DFT results

According to optB88-vdW, cobalt nickel silicide (Co$_{2}$NiSi$_{6}$) (space group P-3m1) (pressure: 8 GPa) has a volume of 12 A^3/atom.

According to MACE-MPA-0 (machine-learned potential), potassium lithium tantalum sulfide (KLiTa$_{2}$S$_{6}$) (space group R3) has an E$_{form}$ of -0.9 eV per atom.

According to DFT-PBEsol, scandium gallium nitride (Sc$_{4}$GaN$_{5}$) (space group C2/m) has a hole effective mass (harmonic mean over directions) of 0.425 m0.

At the r²SCAN+rVV10 level, Si$_{5}$C$_{4}$Ge (space group P3m1) shows a volume of 13 A^3/atom.

At the HSE06@PBE level, Ag$_{2}$IBr (space group P4/nmm) shows a computed smallest direct gap of 3.321 eV.

According to DFT-PBE, β-NaS (space group P63/mmc) (at 4 GPa) (remark: doubtful) has a hole effective mass (harmonic mean over directions) of 0.899 m0.

At the PBE+D3(BJ) level, Mg$_{2}$PBr (space group R3m) shows a calculated density of 2.501 g/cc, a mean nearest-neighbour distance of 2.482 Å, a lattice constant a of 4.237 Å, a lattice parameter c of 20.43 Å and a mean bond length between the P site and its 4 nearest neighbours of 2.435 Å.

At the DFT-PBE level, HT-clinoenstatite magnesium metasilicate (biaxially strained by -1.5% in the (001) plane) shows a volume of 11 A^3/atom. As measured, unstrained MgSiO3 (Pbca) has a volume of 10.43 Å³/atom (diffraction).

According to PET-OMat-S (machine-learned potential), Ca2Ag3Ga3 (space group Pm) (+1.5% biaxial strain in the (010) plane) has a volume of 22 A^3/atom.

According to DFT-PBEsol, fluorite cadmium fluoride (biaxially strained by -1.2% in the (001) plane) (remark: without LO-TO splitting) has a highest-frequency Γ mode without LO–TO splitting of 318 cm-1. Measurements on unstrained CdF2 (Fm-3m) find a highest zone-centre phonon of 315 cm⁻¹ (300 K, Raman scattering).

At the SevenNet-l3i5 (machine-learned potential) level, CrFeCo6Si8 (space group R3) shows an E$_{form}$ of -0.6 eV per atom.

At the DFT (r2SCAN) level, VNbSe4 (space group P21/c) shows a density of electronic states g(E) within roughly 0.4 eV on either side of the Fermi level of 0.431 states/eV per atom and a spin polarization near the Fermi level of 77.34 %.

At the PBE+D3(BJ) level, Sb$_{2}$Se$_{2}$Te (space group R3m) (biaxially strained by +2% in the (0001) plane) shows a lowest ω$_{opt}$(Γ) (< 0 if imaginary) of 50.14 cm-1.

According to DFT (r2SCAN), Ti4Co7Ge6 (space group Im-3m) has a volume of 13 A^3/atom.

At the WC level, NbPSe (space group Immm) shows a density of electronic states g(E) within roughly 0.2 eV on either side of the Fermi level of 0.473 states/eV per atom.

According to PET-OMat-S (machine-learned potential), Co2Cu3Al2 (space group R3m) has an E$_{form}$ of 0.0 eV per atom.

According to DFT (r2SCAN), Li$_{6}$CSe (space group P-6m2) (remark: doubtful) has a lattice constant a of 4.056 Å, a lattice parameter c of 7.359 Å and a mean bond length between the Se site and its 11 nearest neighbours of 2.672 Å.

According to MACE-MPA-0 (machine-learned potential), iron iridium nickel germanide (FeIr$_{3}$Ni$_{3}$Ge) (space group P4mm) (remark: not the ground state) has a lowest ω$_{opt}$(Γ) (< 0 if imaginary) of 94.24 cm-1.

At the DFT-PBE level, rubidium auride (space group Pm-3m) shows a volume of 37 A^3/atom. In the lab, it shows a volume of 34.64 Å³/atom (diffraction).

According to PBE+D3(BJ), 1T-hafnium diselenide (biaxially strained by +1.5% in the (0001) plane) has a strain along the (0001) plane normal of -0.606 %.

According to DFT-PBEsol, Si$_{3}$GeO$_{8}$ (space group C2) has a volume of 15 A^3/atom.

At the GFN1-xTB (tight binding) level, InGa3N3As (space group Amm2) shows a Voigt–Reuss–Hill shear modulus of 35.92 GPa, an aggregate Young's modulus Y (VRH) of 94.04 GPa, an isotropic Poisson ratio (VRH) of 0.309, a calculated Vickers hardness (empirical relation) of 5.424 GPa, a longitudinal wave velocity of the polycrystalline aggregate of 4.783 km s⁻¹ and a speed of sound (shear waves, polycrystal) of 2.515 km s⁻¹.

At the PET-MAD-S 1.6 (machine-learned potential) level, AlGa2P2As (space group Imm2) shows a lowest ω$_{opt}$(Γ) (< 0 if imaginary) of 89.22 cm-1.

According to DFT-PBE, PdNi intermetallic (space group Pmmn) (moments aligned ferromagnetically) has a density of electronic states g(E) within roughly 0.4 eV on either side of the Fermi level of 1.510 states/eV per atom, a spin polarization near the Fermi level of -63.24 % and a largest single-site spin moment (m$_{max}$) of 0.821 μ_B.